LiInPtSn (F-43m) by PET-MAD-S 1.6 (machine-learned potential) → longitudinal speed of sound in a polycrystal 3.352 km/s, transverse speed of sound in a polycrystal 1.298 km/s, elastic Debye temperature 167.2 K
PbSe (Fm-3m), lattice parameters set to PbS values by DFT (PBEsol) → longitudinal speed of sound in a polycrystal 3.748 km/s, transverse speed of sound in a polycrystal 1.974 km/s, elastic Debye temperature 223.0 K [experimental value: unstrained PbSe (Fm-3m): longitudinal speed of sound 3200 m/s (300 K, ultrasonic pulse-echo), Debye temperature 138 K (200 K, calorimetric); unstrained PbSe (NaCl type, Fm-3m): transverse speed of sound 1760 m/s]
cubic BaSnO3, initial space group: Pm-3m by DFT (PBE) (remark: doubtful) → longitudinal speed of sound in a polycrystal 5.911 km/s, transverse speed of sound in a polycrystal 3.588 km/s, elastic Debye temperature 477.9 K [experimental value: longitudinal speed of sound 6373 m/s (cubic, ceramic, about 95% dense, ultrasonic pulse-echo), transverse speed of sound 3333 m/s (cubic, single crystal, 298 K, flux-grown), Debye temperature 497 K (cubic, single crystal, calorimetric)]
Ca3CTe (Pm-3m) by TPSS (remark: doubtful) → longitudinal speed of sound in a polycrystal 5.245 km/s, transverse speed of sound in a polycrystal 3.300 km/s, elastic Debye temperature 367.6 K
Mo by EAM (force field) → longitudinal speed of sound in a polycrystal 6.465 km/s, transverse speed of sound in a polycrystal 3.483 km/s, elastic Debye temperature 463.0 K [experimental value: longitudinal speed of sound 6475 m/s, or 6.475 km/s (293 K), transverse speed of sound 3.4 km/s (293 K), Debye temperature 375 K (average value)]
Ba2SnRuO6 (Fm-3m) by SevenNet-l3i5 (machine-learned potential) → longitudinal speed of sound in a polycrystal 5.916 km/s, transverse speed of sound in a polycrystal 3.175 km/s, elastic Debye temperature 436.3 K
Hf4C3N (Pm-3m) by MACE-MPA-0 (machine-learned potential) → longitudinal speed of sound in a polycrystal 6.760 km/s, transverse speed of sound in a polycrystal 4.083 km/s, elastic Debye temperature 583.3 K
L12 Pt3Zn (Pm-3m), lattice parameters set to Pt3Ag values by PET-OMAD-S (machine-learned potential) → longitudinal speed of sound in a polycrystal 3.779 km/s, transverse speed of sound in a polycrystal 1.765 km/s, elastic Debye temperature 238.6 K
B2 WMo by PET-MAD-S 1.6 (machine-learned potential) → longitudinal speed of sound in a polycrystal 4.875 km/s, transverse speed of sound in a polycrystal 2.569 km/s, elastic Debye temperature 340.1 K
SrMgGe (F-43m), lattice parameters set to CaMgGe values by SevenNet-l3i5 (machine-learned potential) → longitudinal speed of sound in a polycrystal 5.100 km/s, transverse speed of sound in a polycrystal 2.480 km/s, elastic Debye temperature 279.3 K
SiGe (F-43m), lattice parameters set to SiSn values by r2SCAN meta-GGA → longitudinal speed of sound in a polycrystal 4.941 km/s, transverse speed of sound in a polycrystal 3.666 km/s, elastic Debye temperature 390.6 K
LuYOsZn (F-43m) by PET-MAD-S 1.6 (machine-learned potential) → longitudinal speed of sound in a polycrystal 3.651 km/s, transverse speed of sound in a polycrystal 1.814 km/s, elastic Debye temperature 223.6 K
antifluorite Mg2Ge (Fm-3m) by PET-OMat-S (machine-learned potential) → longitudinal speed of sound in a polycrystal 5.730 km/s, transverse speed of sound in a polycrystal 3.482 km/s, elastic Debye temperature 409.0 K [experimental value: Debye temperature 492 K (single crystal, from elastic constants)]
CdSnAs2 (R-3m) by r2SCAN meta-GGA → longitudinal speed of sound in a polycrystal 4.022 km/s, transverse speed of sound in a polycrystal 2.091 km/s, elastic Debye temperature 245.6 K [experimental value: CdSnAs2 (I-42d): transverse speed of sound 2.06 km/s, Debye temperature 234.4 K (T -> 0 K)]
ZrPtGe (F-43m) by PET-OMat-S (machine-learned potential) → longitudinal speed of sound in a polycrystal 4.671 km/s, transverse speed of sound in a polycrystal 2.392 km/s, elastic Debye temperature 294.4 K
zinc-blende CuCl (F-43m) by MACE-MPA-0 (machine-learned potential) → longitudinal speed of sound in a polycrystal 3.455 km/s, transverse speed of sound in a polycrystal 1.510 km/s, elastic Debye temperature 186.9 K [experimental value: longitudinal speed of sound 3.512 km/s (zincblende, Hill average from single-crystal stiffnesses, ultrasonic pulse), transverse speed of sound 1.456 km/s (zincblende, Hill average from single-crystal stiffnesses, ultrasonic pulse), Debye temperature 180 K (from elastic constants, from measured elastic constants with the piezoelectric term)]
galena (PbS) (Fm-3m) by SevenNet-l3i5 (machine-learned potential) → longitudinal speed of sound in a polycrystal 3.430 km/s, transverse speed of sound in a polycrystal 1.847 km/s, elastic Debye temperature 204.4 K [experimental value: longitudinal speed of sound 3460 m/s (NaCl type), transverse speed of sound 1900 m/s (300 K, ultrasonic pulse-echo), Debye temperature 229 K (rock salt, 300 K)]
Li2InPb (Fm-3m) by DFT (PBE) → longitudinal speed of sound in a polycrystal 2.821 km/s, transverse speed of sound in a polycrystal 1.479 km/s, elastic Debye temperature 178.4 K
cubic HfO2 (Fm-3m) by SevenNet-l3i5 (machine-learned potential) → longitudinal speed of sound in a polycrystal 6.119 km/s, transverse speed of sound in a polycrystal 3.223 km/s, elastic Debye temperature 484.0 K [experimental value: HfO2 (P21/c): Debye temperature 484 K (polycrystal, from elastic constants, from sonic-resonance elastic moduli)]
Ba2PbSnO6 (Fm-3m) by DFT (PBEsol) → longitudinal speed of sound in a polycrystal 5.520 km/s, transverse speed of sound in a polycrystal 3.193 km/s, elastic Debye temperature 429.3 K
LaPb3 (Pm-3m) by CHGNet 0.3.0 (machine-learned potential) → longitudinal speed of sound in a polycrystal 2.407 km/s, transverse speed of sound in a polycrystal 1.032 km/s, elastic Debye temperature 110.6 K
La3InC (Pm-3m) by MACE-MPA-0 (machine-learned potential) → longitudinal speed of sound in a polycrystal 3.712 km/s, transverse speed of sound in a polycrystal 2.110 km/s, elastic Debye temperature 230.7 K
HgTe (F-43m) by revPBE+D3(BJ) → longitudinal speed of sound in a polycrystal 2.662 km/s, transverse speed of sound in a polycrystal 1.173 km/s, elastic Debye temperature 120.7 K [experimental value: longitudinal speed of sound 2.76 km/s (298 K), Debye temperature 147.5 K (calorimetric, limit T to 0 K)]
Fe (Fm-3m) by PET-OMat-S (machine-learned potential) → longitudinal speed of sound in a polycrystal 5.169 km/s, transverse speed of sound in a polycrystal 3.331 km/s, elastic Debye temperature 499.9 K [experimental value: Fe (Im-3m): longitudinal speed of sound 5957 m/s, or 5.957 km/s (293 K); Fe (cubic): transverse speed of sound 3.23 km/s (0 K); Fe (phase not stated): Debye temperature 453 K (32 to 95 K, calorimetric, heat capacity Debye fit)]